NbTi2TaSi4 (space group Pmmm), at 16 GPa / PBE / volume: 14 Å^3/atom
GaAlCO (space group R3m), at a pressure of 10 GPa / r2SCAN / volume: 11 Å^3/atom
ordered Hg$_{0.5}$Cd$_{0.5}$Se$_{0.5}$Te$_{0.5}$ (space group Pmm2) / Stillinger-Weber (force field) / volume: 31 Å^3/atom
zinc-blende CdO / revPBE / volume: 17 Å^3/atom; vs experimental value: CdO (Fm-3m): volume 12.94 Å³/atom (diffraction)
TiC (space group P6$_3$mc) / CHGNet 0.3.0 (machine-learned potential) / volume: 12 Å^3/atom; vs experimental value: TiC (Fm-3m): volume 10.13 Å³/atom (diffraction)
ZrO$_2$ (space group P4$_2$/nmc) / LDA / volume: 11 Å^3/atom; vs experimental value: volume 11.13 Å³/atom (diffraction)
anatase HfO2 (space group I41/amd) / PBEsol / volume: 14 Å^3/atom; vs experimental value: HfO2 (P21/c): volume 11.53 Å³/atom (diffraction)
MoHfLi$_2$O$_6$ (space group R3) / PET-OMAD-S (machine-learned potential) / volume: 11 Å^3/atom